First-principles data

At the r2SCAN level, Pt3PdGeSi3 (space group Pm) (+2% [010] uniaxial strain) shows a cell length a of 5.626 Å, a unit-cell parameter b of 3.667 Å, a length of lattice vector c of 5.995 Å, a density ρ of 11.39 g/cc, a ⟨dNN⟩ of 2.432 Å and a d_min(Pt–first shell) of 2.407 Å. According to PET-MAD-S 1.6 (machine-learned potential), HgCuAs (space group P4/nmm) (at 6 GPa) has an average volume per atom of 17.3 Å^3/atom. According to r2SCAN, Cu2AlGaO4 (space group P-3m1) has a calculated VBM–CBM gap of 1.51 eV. Experimentally, CuAl0.5Ga0.5O2 (alloy, R-3m) has a band gap of 2.84 eV (optical absorption). According to r2SCAN, VSnTe4 (space group P2/m) has a magnetization M of 0.00 μB per atom. At the AM05 level, SrSc2TiO6 (space group R32) (remark: doubtful) shows a direction-averaged hole mass mh (harmonic mean) of 1.586 m_0. According to rVV10, Ta2NbCN2 (space group Pm) has a density of states within about 0.2 eV of the Fermi energy of 0.229 states/eV per atom. According to PBE, NbMnCo (space group Amm2) has a maximum spin magnetic moment on a single atom of 1.700 Bohr magnetons. According to SevenNet-l3i5 (machine-learned potential), ZrNi4Pd (space group F-43m) (remark: without LO-TO splitting) has a top zone-centre optical mode of 351 cm⁻¹. According to LDA, NaCl-type CdTe (remark: doubtful) has a density of states within about 0.4 eV of the Fermi energy of 0.389 states/eV per atom. According to PBE, Rb5CuSe3 (space group P-62m) (ε_biax = +3% in the (11-20) plane, all other strains zero) (remark: doubtful: the gap is so narrow that the bands may be inverted) has a direction-averaged hole mass mh (harmonic mean) of 2.876 m_0. At the PW91 level, LiMnSnO4 (space group Pmc21) (alternating spin-up and spin-down (001) planes) shows a maximum spin magnetic moment on a single atom of 3.551 Bohr magnetons. At the PBE level, La2PbHfO6 (space group R-3) shows a direction-averaged hole mass mh (harmonic mean) of 0.964 m_0. According to PBEsol, Ba3ZrSn2O9 (space group P4/mmm) (-0.5% [001] uniaxial strain) has an average volume per atom of 14.3 Å^3/atom. At the r2SCAN level, Ga2AlSb3 (space group C2/m) (ε_biax = +2% in the (001) plane) shows an average volume per atom of 23.8 Å^3/atom. At the MACE-MPA-0 (machine-learned potential) level, Sn6O (space group P-31c) shows an E_form of -0.16 eV/atom. According to PBEsol, BaCd2S3 (space group Cmmm) (at 2 GPa) has a cell length a of 5.157 Å, a unit-cell parameter b of 15.05 Å, a length of lattice vector c of 3.982 Å, a density ρ of 4.923 g/cc, a ⟨dNN⟩ of 2.615 Å and a d_min(Ba–first shell) of 3.203 Å. According to r2SCAN, C36 Laves phase NbCo2 (+1.6% [1-100] uniaxial strain) has a density of states within about 0.4 eV of the Fermi energy of 1.432 states/eV per atom, an E(ε) − E(0) of 3.037 meV/atom and a uniaxial stress σ (positive in tension) of 5.091 GPa. At the PBEsol level, TaSi (space group Fm-3m) shows a density ρ of 10.46 g/cc, a ⟨dNN⟩ of 2.551 Å, a cell length a of 5.101 Å and a ⟨d⟩ from the Si site to its 6 NNs of 2.551 Å. At the PBE level, CsAlO2 (space group Fd-3m) shows an average volume per atom of 17.4 Å^3/atom. Experimentally, it has a volume of 16.60 Å³/atom (diffraction). At the PBEsol level, CuV2Se4 (space group Fd-3m) shows a density of states within about 0.4 eV of the Fermi energy of 0.776 states/eV per atom, a spin polarisation near the Fermi level of 83.81 % and a maximum spin magnetic moment on a single atom of 1.583 Bohr magnetons. At the rev-vdW-DF2 level, ScBN2 (space group P-6m2) (remark: without LO-TO splitting) shows a top zone-centre optical mode of 951 cm⁻¹. At the HSE06@PBE level, Zn2Ga2O5 (space group P63/mmc) shows a calculated minimum direct band gap of 3.019 eV. According to revTPSS, ordered Cd0.5Zn0.5Te (space group P-4m2) (ε_biax = -1% in the (001) plane) has a me* of 0.09 m_0. According to r2SCAN+rVV10, BN (space group Fmm2) (-3% [010] uniaxial strain) has a direction-averaged hole mass mh (harmonic mean) of 0.921 m_0, an E(ε) − E(0) of 1.639 meV/atom and a uniaxial stress σ (positive in tension) of -1.470 GPa.